stishovite (SiO2) in P42/mnm by DFT (PBEsol) -> heat of formation -2.82 eV/atom [measured: formation enthalpy -874.4 kJ/mol (stishovite, 298 K)]
tetragonal GeO2, (001) plane strained biaxially by -0.5% by PBEsol on HSE06 bands + SOC -> orientation-averaged electron mobility at room temperature 402.6 cm2/V·s, 300 K electron mobility averaged within the strain plane 351.6 cm2/V·s, μe,⊥(300 K) along the strain-plane normal 504.7 cm2/V·s
tetragonal ZrH2, uniaxial strain ∥ [100]: -1.2% by DFT (PBEsol) -> V/N 8.9 Å³/atom [measured: unstrained ZrH2 (I4/mmm): volume 9.13 Å³/atom (diffraction)]
rock-salt CaS in Fm-3m by GW (G₀W₀@PBE) -> calculated electronic band gap 4.06 eV [measured: band gap 4.43 eV (NaCl type, single crystal, 2 K, indirect, X conduction band to Γ valence band)]
wurtzite BP in P63mc by WC (remark: doubtful: it includes the strain energy of another functional's geometry) -> ΔE relative to the ZB phase 10.23 meV/atom
CrB-type NiB, at a pressure of 12 GPa by r2SCAN meta-GGA -> ρ(300 K) 8.4 μΩ-cm [measured: NiB (Cmcm) at ambient pressure: resistivity 50 μΩ cm (298 K)]
NaNCSe in No. 160 by DFT (PBEsol) -> density 2.462 g/cm³, ⟨dNN⟩ 1.691 Å, a-axis lattice constant 4.207 Å, c-axis lattice parameter 16.90 Å, average Se-site bond length (first coordination sphere) 1.765 Å
B2 ScIr in Pm-3m by DFT (PBEsol) -> C12 177.0 GPa, C44 89.44 GPa